Calculated properties

crystal & space group & system & theory & V/N [Å3/atom] & expt. \\
\hline
C8H26Al2N4 & P-1 & +1% biaxial strain in the (001) plane & rVV10 & 8 & - \\
tetragonal Ce$_2$PdIn$_8$ & P4/mmm, no. 123 & -3% uniaxial strain along [100] & PET-OMat-S (machine-learned potential) & 25 & - \\
C$_{5}$H$_{11}$NO$_{2}$ & P2$_{1}$/c & under an applied pressure of 2 GPa & MACE-MPA-0+D3(BJ) (machine-learned potential) & 8 & C5H11NO2 (P21/c) at ambient pressure: volume 8.79 Å³/atom (100 K, diffraction) \\
UPSe & P4/nmm & - & BEEF-vdW & 22 & volume 21.30 Å³/atom (diffraction) \\
ReWTe$_{4}$ & Pmmn & - & r²SCAN+rVV10 & 26 & - \\
Sc3Sn2N4 & R-3m & - & r2SCAN & 17 & - \\
Zn$_{2}$BeSeTe$_{2}$ & P3m1 & - & PBEsol & 24 & - \\
calcite-type InBO3 & R-3c & -1% uniaxial strain along [1-100] & r2SCAN & 11 & unstrained InBO3 (R-3c): volume 10.36 Å³/atom (296 K, diffraction) \\
Ga$_{8}$Te$_{5}$Se$_{3}$ & Pm & Pm configuration, 19% heteroatomic pairs & PET-OMat-S+D3(BJ) (machine-learned potential) & 28 & - \\
FeB-type manganese monoboride & Pnma & - & PET-OMat-S (machine-learned potential) & 8 & volume 8.59 Å³/atom (300 K, diffraction) \\
ZnHgCdTe$_{3}$ & I4mm & under an applied pressure of 1 GPa & r2SCAN & 26 & - \\
Cd$_{2}$SeTe & P3m1 & - & r2SCAN & 32 & - \\
In$_{2}$Au$_{3}$PdCa$_{2}$ & P3m1 & under an applied pressure of 4 GPa & HSE06 & 21 & - \\
Tl4HClBr2 & P2/m & - & r²SCAN-L & 32 & - \\
AgPd$_{8}$Ge$_{2}$ & C2/m & - & r2SCAN & 15 & - \\
CuAu-ordered GaInP$_{2}$ & P-4m2 & - & LAK & 24 & - \\
PdCo$_{2}$CrN & P4/mmm & uniaxial [001] strain of +2.4% & MS1 & 11 & - \\
TaSrH$_{7}$ & P2$_{1}$/m & under an applied pressure of 3 GPa & PBEsol & 9 & - \\
Pt3TiTeSe7 & P3m1 & at 1 GPa & r²SCAN+rVV10 & 22 & - \\
VNa$_{2}$S$_{2}$F & C2/m & under an applied pressure of 16 GPa & MACE-MPA-0 (machine-learned potential) & 13 & - \\
In$_{4}$SrBaO$_{8}$ & Pm & under an applied pressure of 8 GPa & SevenNet-l3i5 (machine-learned potential) & 15 & - \\
copper germanium sulphide (Cu$_{2}$GeS$_{3}$) & Imm2 & under biaxial strain of +1.5% in the (100) plane & PBEsol & 18 & - \\
WSTe & Aem2 & - & rev-vdW-DF2 & 22 & - \\
In$_{3}$CuLu$_{4}$ & P4/mmm & - & r2SCAN & 23 & - \\